Calculated properties

Calculations on O₂Zr (#125) with DFT-HSE06 yield a volume per atom of 11.0 Å^3/atom. Measurements on O2Zr (P21/c) find a volume of 11.88 Å³/atom (diffraction). Calculations on a 2D form of CaPS₃ (#12) (2 layers) with rev-vdW-DF2 yield an energy of cleavage of 0.23 J/m². With DFT-HSE06, we obtain for a nitrogen-on-sulfur substitution (NS) (site 1 of 2) in CuS₂Y (#19) (1 in 16) (remark: doubtful: the run may have ended in a false, metastable or unconverged electronic or spin state) a calculated widest gap in the density of states around EF of 1.741 eV, a calculated energy of the lowest unoccupied state relative to the highest occupied state of 0.000 eV, a cell spin magnetic moment of 1 μ_B and a largest on-site spin moment of 0.165 μ_B. Calculations on a gallium-on-cadmium substitution (GaCd) in CdF₂ (#136) (1 in 8) with DFT-r2SCAN yield a calculated widest gap in the density of states around EF of 3.330 eV and a calculated energy of the lowest unoccupied state relative to the highest occupied state of 0.000 eV. Experimentally, undoped CdF2 (Fm-3m) has a band gap of 8.0 eV (approximate value).